Computed values

KMnSb in P4/nmm by GGA-PBEsol => net magnetization 0.00 Bohr magnetons per atom
monoclinic MnTiVO$_{4}$ in Cm by HSE => net magnetization 0.40 Bohr magnetons per atom
TiBi2FeO6 in R-3, +3% biaxial strain in the (0001) plane by GGA-PBEsol => net magnetization 0.40 Bohr magnetons per atom
VPt2SSe5 in P3m1, on the lattice of TaPt2SSe5 by rVV10+SOC => net magnetization 0.13 Bohr magnetons per atom
monoclinic VHfS$_{2}$Se$_{2}$ in C2/m by r2SCAN+rVV10 => net magnetization 0.17 Bohr magnetons per atom
trigonal RbAgRuCl$_{6}$ in P312 by HSE => net magnetization 0.22 Bohr magnetons per atom
cubic TiMnFePt in F$\bar{4}$3m by rVV10 => net magnetization 1.24 Bohr magnetons per atom
VBr$_{3}$, two-dimensional crystal by GGA-PBEsol => net magnetization 0.50 Bohr magnetons per atom
orthorhombic Ta$_{3}$W$_{2}$Co in Cmmm, in the unit cell of Ta$_{3}$W$_{2}$Mo by r²SCAN => net magnetization 0.21 Bohr magnetons per atom
tetragonal Ti$_{4}$NbCo$_{5}$ in P4/mmm, biaxial ε$_{∥}$ = -1.6%, (100) plane by GGA-PBEsol (remark: doubtful) => net magnetization 0.14 Bohr magnetons per atom
TiVMn2S8 in P-1 by rVV10 => net magnetization 0.56 Bohr magnetons per atom
tetragonal V$_{3}$As$_{2}$ in P4/m, ε$_{biax}$ = -4.5% in the (110) plane, all other strains zero by GGA-PBEsol => net magnetization 0.06 Bohr magnetons per atom
CaCu5-type YCo$_{5}$ by GGA-PBEsol => net magnetization 1.18 Bohr magnetons per atom [measured: saturation moment per atom 1.402 μB (CaCu5 type hexagonal, single crystal, 4 K, SQUID magnetometry)]
cubic MnIrCoGe in F$\bar{4}$3m by MS0 => net magnetization 1.25 Bohr magnetons per atom
SrCaNi4F12 in C2/m by PBEsol+U => net magnetization 0.44 Bohr magnetons per atom
monoclinic MnPt$_{2}$Ni$_{8}$ in C2/m by GGA-PBEsol => net magnetization 0.78 Bohr magnetons per atom
triclinic Cu$_{3}$As$_{2}$O$_{8}$ in P$\bar{1}$, uniaxially strained by -2.25% along [100] by BEEF-vdW (remark: not the ground state) => net magnetization 0.22 Bohr magnetons per atom
Mn4N in Pm-3m, -0.8% uniaxial strain along [111] by GGA-PBEsol (remark: doubtful) => net magnetization 0.31 Bohr magnetons per atom [measured: unstrained Mn4N (ε, Pm-3m): saturation moment per atom 0.228 μB (77 K, magnetic measurement)]
monoclinic PrVOSe$_{2}$ in C2/m, biaxial ε$_{∥}$ = -1.5%, (001) plane by optPBE-vdW => net magnetization 0.80 Bohr magnetons per atom
triclinic Sr$_{3}$PbCu$_{2}$O$_{6}$ in P1, C2 configuration by optB88-vdW (remark: doubtful) => net magnetization 0.00 Bohr magnetons per atom
hexagonal ZrMn$_{6}$GaPb$_{5}$ in P$\bar{6}$m2 by GGA-PBEsol (remark: not the ground state) => net magnetization 1.02 Bohr magnetons per atom
hexagonal ReFeGe in P6$_{3}$/mmc by MGGAC => net magnetization 1.02 Bohr magnetons per atom
Ir5Co in Amm2, spins up-down-up-down by AM05 => net magnetization 0.00 Bohr magnetons per atom
orthorhombic RuCo$_{4}$Ni in Amm2 by r²SCAN => net magnetization 1.36 Bohr magnetons per atom
Fe3Sn2 in R-3m, +1.5% biaxial strain in the (0001) plane by GGA-PBEsol => net magnetization 1.20 Bohr magnetons per atom [measured: unstrained Fe3Sn2 (R-3m): net moment 1.18 μB/atom (roughly, at 5 K)]
orthorhombic FePt$_{2}$Zn in Pmmm, ferromagnetic alignment by r²SCAN => net magnetization 0.95 Bohr magnetons per atom
orthorhombic Gd$_{3}$SbO$_{7}$ in Cmcm by r²SCAN => net magnetization 1.91 Bohr magnetons per atom
tetragonal Mn$_{2}$RuGaN in P4/mmm by LDA => net magnetization 0.61 Bohr magnetons per atom
RbCrS2O8 in P-3, +3.6% shear strain between [0001] and [1-100] by TASK => net magnetization 0.25 Bohr magnetons per atom [measured: unstrained RbCrS2O8 (P-3): saturation moment per atom 0.25 μB (powder, 1.8 K, magnetisation against field)]
Sr3NiN3 in Cmcm by r²SCAN => net magnetization 0.00 Bohr magnetons per atom
tetragonal Fe$_{6}$InSb in P4/mmm, biaxial ε$_{∥}$ = +3.6%, (001) plane by r²SCAN => net magnetization 2.04 Bohr magnetons per atom
cubic MnRhCoGe in F$\bar{4}$3m, under uniaxial strain of +2% in the [111] direction, other dimensions fixed by GGA-PBEsol => net magnetization 1.25 Bohr magnetons per atom [measured: MnRhCoGe (LiMgPdSn-type (Y-type) cubic Heusler, F-43m): saturation moment per atom 1.225 μB (5 K, vibrating sample magnetometry up to 50 kOe)]